Calculated properties

crystal  symmetry  system  theory  remark  result  measured
ReWS₄  C2/m  free-standing 2D crystal, 2 layers thick  DFT-LDA  -  density of electronic states g(E) within roughly 0.2 eV on either side of the Fermi level 0.480 states/eV per atom  -
NiPdGeSi  Pmn2₁  Al at the Si position (AlSi), 1 of 8 replaced  SevenNet-0 (machine-learned potential)  doubtful: it relaxed to a cell whose proportions differ from the given one's by over 8%  substitution energy E_sub -0.4 eV  -
CuNiS2  P3m1  Zn substituting for Ni (site 3 of 3), 1 in 9  DFT (PBE)  doubtful: it includes the strain energy of another functional's geometry  substitution energy E_sub -0.4 eV  -
NiCu₃  Pm3̄m  -  revPBE  doubtful  density of electronic states g(E) within roughly 0.4 eV on either side of the Fermi level 0.560 states/eV per atom  -
selenium  Pm3̄m  -  rev-vdW-DF2  -  mean atomic volume 23 Å3/atom  Se (P21/c): volume 28.47 Å³/atom (173 K, diffraction)
Mg2ZnO3  -  (001) film, about 9 Å thick ({110} on the underlying cubic axes), with Cd for the outermost Mg  DFT (PBE)  -  nearest-neighbor distance averaged over all atoms 2.126 Å; thickness t measured between outermost atomic centres 8.001 Å; first-neighbor distance from a substitutional site to the film's host atoms 2.146 Å  -
Zr₃Mg  Pm3̄m  -  DFT (PBE)  -  density of electronic states g(E) within roughly 0.2 eV on either side of the Fermi level 1.016 states/eV per atom  -
H4MgCdO4  C2/m  -  DFT (PBE)  -  calculated E_g 2.5 eV  -
ordered W₀.₅Mo₀.₅Te₂  -  neutral Mo-on-W antisite defect (MoW) in a sheet, in-plane strain ε_xx = ε_yy = +0.8%, 36 atoms per cell  DFT-LDA  -  ionization energy 5.2 eV  -
Sb₄As₃Br₃  P1̄  neutral Sb-site vacancy (VSb) (site 2 of 2), 40 atoms/cell  rev-vdW-DF2  -  density of electronic states g(E) within roughly 0.4 eV on either side of the Fermi level 0.206 states/eV per atom  -
zinc(II) sulfide  Cm  neutral S-site vacancy (VS) (site 4 of 5), 30 atoms/cell  DFT (PBE)  -  average outward movement of the atoms coordinating the defect site -0.246 Å; maximum displacement of a host atom from its unrelaxed position 0.486 Å  -
ordered Si₁.₅Ge₀.₅C(1 0 0) surface  Imm2  thickness t = 9.4 Å  DFT (PBE)  -  ionization energy 5.3 eV  -
ScSb₃Te₆  Cm  neutral Te-site vacancy (VTe) (site 3 of 6), 30 atoms/cell  PBE+D3(BJ)  -  average outward movement of the atoms coordinating the defect site 0.293 Å; maximum displacement of a host atom from its unrelaxed position 0.320 Å  -
Zr₄CN₃  R3̄m  O at the N position (ON) (site 2 of 2), x_O = 8.33%  DFT (PBE)  doubtful: the k-mesh, or the interpolation on it, may be too coarse  density of electronic states g(E) within roughly 0.4 eV on either side of the Fermi level 0.282 states/eV per atom  -
Co6NiRuSi16  Fm-3m  -  DFT (PBEsol)  -  formation energy -0.5 eV per atom  -
ZnCuNi₂(1 1 0) surface  Fm3̄m  thickness t = 6.0 Å  DFT (PBEsol)  -  nearest-neighbor distance averaged over all atoms 2.402 Å; film thickness measured between the outermost atomic centers 4.120 Å; smallest interatomic separation 2.369 Å  -
KTiZrSnO6  Cm  -  MACE-MPA-0 (machine-learned potential)  -  bulk elastic modulus 45 GPa  -
NbMoCo6  P-6m2  Pt substituting for Co (site 2 of 2), 1 in 18  DFT (r2SCAN)  doubtful: the cells may be in different spin or electronic states, so their differences needn't come from the stated change  ΔV_atom/V_atom 3.754 %  -
TaScH₂  Pmmm  Bi at the Sc position (BiSc), doped with 25% bismuth and biaxially strained by -0.75% in the (001) plane (tetragonal {001})  DFT (PBEsol)  -  length of lattice vector a 2.998 Å; unit cell dimension b 3.001 Å; c lattice constant 5.132 Å; mean dopant–neighbour distance over the 4 closest atoms 2.450 Å; ΔV_atom/V_atom 4.473 %  -
vacancy-ordered double perovskite rubidium hexaiodoplatinate  -  -  DFT (r2SCAN)  -  calculated E_g 0.6 eV  band gap 1.33 eV (powder)
MgZnO2  R-3m  (10-10) surface, 4.3 Å film  PBE0@PBE  -  calculated E_g (direct) 3.295 eV  MgZnO2 (alloy, P63mc): band gap 4.5 eV (film)
InGa₂SbBi₂  P3m1  neutral Bi-site vacancy (VBi) (next to 3 Ga and 1 In), 24 atoms/cell  DFT (r2SCAN)  -  density of electronic states g(E) within roughly 0.4 eV on either side of the Fermi level 0.206 states/eV per atom  -
W₃NbS₈  Cm  -  DFT (r2SCAN)  -  density of electronic states g(E) within roughly 0.4 eV on either side of the Fermi level 0.286 states/eV per atom  -
IrTiSi₂(0 1 0) surface  P2₁/m  thickness t = 4.0 Å  DFT (r2SCAN)  -  electron work function 4.9 eV  -